DFT results

## CaZr2Zn6 [#191]
DFT (PBE) results
formation energy: -0.3 eV/atom

## CoO2H [#205]
r2SCAN+rVV10 results
formation energy: -1.2 eV/atom

## NiTa3S6 [P6322]
r2SCAN+rVV10 results
formation energy: -1.2 eV/atom

## NaSiO(AsO4) [#15]
r2SCAN meta-GGA results
formation energy: -2.1 eV/atom

## GdC2 [#136]
DFT (PBE) results
formation energy: -0.1 eV/atom
observed: GdC2 (I4/mmm): formation enthalpy -25 kcal/mol (298 K)

## V3CN [P1]
r2SCAN meta-GGA results
formation energy: -0.9 eV/atom

## Mg3Rh5B2 [#127]
DFT (PBE) results
formation energy: -0.6 eV/atom

## MgCo4P2 [#136]
r2SCAN meta-GGA results
formation energy: -0.4 eV/atom

## Rb2Ag(CN)2 [#2]
r2SCAN meta-GGA results
formation energy: -0.1 eV/atom

## Heusler Ni2TiGa [#225]
r2SCAN meta-GGA results
formation energy: -0.6 eV/atom
observed: formation enthalpy -170 kJ/mol (298 K, direct reaction calorimetry)

## ordered Ba0.5Sr0.5Be2As2 [#65]
r2SCAN meta-GGA results
formation energy: -0.8 eV/atom

## Nb2SiTe4 [#55]
DFT (PBE) results
formation energy: -0.5 eV/atom

## TlSbSe2 [#14]
r2SCAN meta-GGA results
formation energy: -0.4 eV/atom

## TiS [P63/mmc]
DFT (PBE) results
formation energy: -1.4 eV/atom
observed: formation enthalpy -271.96 kJ/mol, or -1.4093 eV/atom (NiAs type, 298 K)

## Li2MgAs2 [P-421m]
HSEsol results
formation energy: -0.6 eV/atom

## Cu2TcO3 [#12]
r2SCAN meta-GGA results
formation energy: -1.0 eV/atom

## Mn2NiSn [F-43m]
r2SCAN+rVV10 results
formation energy: -0.1 eV/atom

## Cs2LiMn(CN)6 [#225]
r2SCAN meta-GGA results
formation energy: -0.2 eV/atom

## ordered Cs0.5K0.5SCN [#1]
r2SCAN meta-GGA results
formation energy: -0.5 eV/atom

## ordered Sn2.5Ge0.5As2 [#156]
r2SCAN meta-GGA results
formation energy: 0.0 eV/atom

## K2SnF6 [Fm-3m]
r2SCAN+U results
formation energy: -3.0 eV/atom

## Cs2AgBiCl6 double perovskite [Fm-3m]
r2SCANh results
formation energy: -1.6 eV/atom

## VP2O6 [#122]
r2SCAN+U results
formation energy: -2.3 eV/atom

## Ni6PdPt [#123]
DFT (PBE) results
formation energy: 0.0 eV/atom